K2PrZr(PO4)3 (P213): theory against experiment

Volume
- lab: 14.60 Å³/atom (diffraction)
- calculated, DFT (r2SCAN): 15.34 Å³/atom